Calculated properties

crystal	space group	theory	remark	result	experimental value
Zr4Co2In4Pb	No. 10	DFT (r2SCAN)	-	largest atomic moment 1.23 μB; magnetisation 0.00 T; size of the spin polarisation at Fermi level 0.00 %; lead of parallel spins over the best other order -51 meV per magnetic atom	-
Ce3Ni6Ga5	No. 71	DFT (r2SCAN)	the magnetic order is undecided	largest atomic moment 0.76 μB; magnetisation 0.00 T; size of the spin polarisation at Fermi level 0.00 %; lead of parallel spins over the best other order -2 meV per magnetic atom	-
CoNi	No. 227	DFT (r2SCAN)	-	largest atomic moment 1.95 μB; magnetisation 1.39 T; size of the spin polarisation at Fermi level 74 %; lead of parallel spins over the best other order 99 meV per magnetic atom	CoNi (alloy, Fm-3m): ordered moment = 1.8 μB (for Co, neutron diffuse scattering), saturation moment per atom = 1.235 μB (magnetic induction)
NaMnIO6	No. 149	r2SCAN+U	the magnetic order is undecided	largest atomic moment 2.62 μB; magnetisation 0.31 T; lead of parallel spins over the best other order 0.0 meV per magnetic atom	-
Ba4Nd4Cu4MnTi3O22	P4mm	r2SCAN+U	4f moments left out; the magnetic order is undecided	largest atomic moment 2.52 μB; magnetisation 0.07 T; lead of parallel spins over the best other order -138 meV per magnetic atom	-
Ba3IrO6	C2/m	DFT (r2SCAN)	-	largest atomic moment 1.19 μB; magnetisation 0.00 T; lead of parallel spins over the best other order -28 meV per magnetic atom	-
Fe4Co	I4/m	DFT (r2SCAN)	-	largest atomic moment 2.82 μB; magnetisation 2.51 T; size of the spin polarisation at Fermi level 47 %; lead of parallel spins over the best other order 227 meV per magnetic atom	-
Mg2Sc3CrS8	R-3m	DFT (r2SCAN)	-	largest atomic moment 2.80 μB; magnetisation 0.00 T; lead of parallel spins over the best other order -5 meV per magnetic atom	-
Fe3Co3Ga2	Pmmm	OFR2	-	largest atomic moment 2.75 μB; magnetisation 1.41 T; size of the spin polarisation at Fermi level 20 %; lead of parallel spins over the best other order 66 meV per magnetic atom	-
Mn2Co4GaGe	R-3m	DFT (r2SCAN)	-	largest atomic moment 3.05 μB; magnetisation 1.18 T; size of the spin polarisation at Fermi level 56 %; lead of parallel spins over the best other order 89 meV per magnetic atom	-
AgMnAs2O7	No. 14	r2SCAN+U	the magnetic order is undecided	largest atomic moment 3.37 μB; magnetisation 0.00 T; lead of parallel spins over the best other order 0.0 meV per magnetic atom	-
FeCo3Ni3	R3	DFT (r2SCAN)	-	largest atomic moment 3.00 μB; magnetisation 1.58 T; size of the spin polarisation at Fermi level 66 %; lead of parallel spins over the best other order 118 meV per magnetic atom	-